DFT results

hexagonal CrSi2, uniaxial [0001] strain of +2.4%, laterally clamped by DFT-r2SCAN => calculated band gap 0.60 eV [experiment: unstrained CrSi2 (P6222): band gap 0.3 eV (approximate value)]
ordered Ge0.4Si0.6 (C2/m), biaxially strained by -2% in the (001) plane by DFT-PBEsol => volume 20.6 Å³ per atom
ordered Cd0.5Zn0.5Te (P3m1), uniaxially strained by +1.5% along [11-20] by PET-MAD-S 1.6 (machine-learned potential) (remark: without LO-TO splitting) => highest zone-center phonon frequency 174 cm⁻¹
Co1 Cu2 Sn1 (Fm-3m) by DFT-r2SCAN (remark: doubtful) => lattice constant a 6.022 Å, mean distance to the nearest neighbour 2.608 Å [experiment: a = 5.982 Å (Heusler)]
CuAu-ordered Ga0.5Al0.5As (P-4m2), biaxially strained by -1.5% in the (001) plane by PET-OMAD-S (machine-learned potential) => volume 22.5 Å³ per atom
Fe3 Ni1 O4 (Pmmm), biaxially strained by +2% in the (001) plane by DFT-PBEsol => lattice constant a 3.065 Å, lattice constant b 4.314 Å, lattice constant c 5.738 Å, density 6.352 g/cm³, mean distance to the nearest neighbour 2.095 Å, shortest distance from O to its first shell of neighbours 2.084 Å
Fe1 O2 Sr1 (P4/mmm) by r2SCAN+rVV10 => calculated band gap 0.00 eV
Au3Bi3In2Sn (P3m1), +3% biaxial strain in the (0001) plane by DFT-PBE => density of states within about 0.2 eV of the Fermi level 0.470 states/eV per atom, mean in-plane stress, positive in tension 1.527 GPa
Cd3 Pb1 S3 Se1 (P3m1) by DFT-PBE => hole mass (harmonic mean over directions) 0.438 m_e
O3 Pb1 Zr1 (Amm2) by DFT (LDA) => calculated smallest direct gap 2.817 eV
InGaS2 (R3m) by PBE+D3(BJ) (remark: without LO-TO splitting) => highest zone-center phonon frequency 323 cm⁻¹
Fe1 Mn1 Ni3 Pd3 (P-4m2) by DFT-PBEsol => lattice constant a 3.673 Å, lattice constant c 7.420 Å, density 10.06 g/cm³, mean distance to the nearest neighbour 2.582 Å
Ge2 N4 Si1 (Pm) by HSE06@PBE => calculated smallest direct gap 4.480 eV
Cu1 Ta1 (C2/m), biaxially strained by +1% in the (010) plane by optB88-vdW => volume 15.4 Å³ per atom
Al4PAs3 (Pmm2) by DFT-r2SCAN => bulk modulus 80 GPa
rock-salt SnSe (Fm-3m) by DFT-r2SCAN => volume 27.1 Å³ per atom [experiment: volume 27.27 Å³/atom (diffraction)]
open-framework Si (Si24) (Cmcm) by SCC-DFTB (tight binding) => shear modulus (Hill average) 49.57 GPa, Young's modulus (Hill average) 124.5 GPa, Poisson's ratio (Hill average) 0.256, Vickers hardness (empirical estimate) 7.485 GPa, longitudinal speed of sound in a polycrystal 8.444 km/s [experiment: Si (Fd-3m): Young's modulus 169 GPa (single crystal, bulk crystal), Poisson's ratio 0.27 (single crystal, in (100) plane), microindentation hardness 1150 kgf/mm², longitudinal speed of sound 8430 m/s; Si (phase not stated): shear modulus 66.5 GPa (isotropic average)]
Ni1 P1 Pd1 (P-62m) by PET-OMat-S (machine-learned potential) => formation energy -0.48 eV per atom
rutile-type ZrO2 (P42/mnm), on the lattice of SnO2 by GW (G₀W₀@PBEsol) => calculated band gap 5.30 eV [experiment: unstrained ZrO2 (P21/c): band gap 5.5 eV]
ordered PbZr0.5Ti0.5O3 (Amm2), biaxially strained by -1.5% in the (001) plane by DFT-PBE => energy relative to the unstrained cell 0.967 meV/atom, mean in-plane stress, positive in tension -0.754 GPa
Cl3 Cs1 Pb1 (Pm-3m), in the CsPbBr3 lattice by DFT-PBE => mean distance to the nearest neighbour 3.254 Å, mean distance from the Cl site to its 2 nearest neighbours 3.005 Å
ordered W0.5Mo0.5SeTe (P3m1) by DFT-PBEsol (remark: doubtful: it includes the strain energy of another functional's geometry) => formation energy -0.37 eV per atom
AlNbC2 (P63mc), on the lattice of GaNbC2 by PBEsol+SOC => mean electron effective mass 0.35 electron masses
Ag3Cl2Br (P-6m2), on the lattice of Na3Cl2Br by DFT-PBEsol => calculated band gap 0.60 eV
Mg2 Sb2 Yb1 (P-3m1), biaxially strained by -0.75% in the (0001) plane by DFT-PBEsol (remark: 4f levels left out) => energy relative to the unstrained cell 0.999 meV/atom, mean in-plane stress, positive in tension -0.781 GPa
Al1 N3 Sc1 Y1 (P3m1) by DFT-r2SCAN => bulk modulus 205 GPa
Al1 N6 Sc5 (Cm) by DFT-PBEsol => transverse speed of sound in a polycrystal 4.427 km/s, elastic Debye temperature 633.2 K
C1 Ge4 Pb1 Si4 (R3m) by rev-vdW-DF2 => lattice constant a 3.569 Å, lattice constant c 56.89 Å, density 4.939 g/cm³, mean distance to the nearest neighbour 2.309 Å, shortest distance from Pb to its first shell of neighbours 2.479 Å, longest distance from Pb to its first shell of neighbours 2.479 Å
Pt1 Si4 Ti3 (Pm) by DFT-PBEsol => volume 14.5 Å³ per atom
Bi1 Br9 Cs3 Sb1 (P3m1), uniaxially strained by +2.4% along [1-100] by DFT-PBE => calculated smallest direct gap 2.325 eV
Cu9 Gd2 Hf1 (R-3m) by PBE+U => net magnetic moment 1.22 μB per atom
ordered Cd0.5Zn0.5Cl2, nanosheet, under an in-plane biaxial strain of +2% by HSE06@PBE => ionization potential 9.02 eV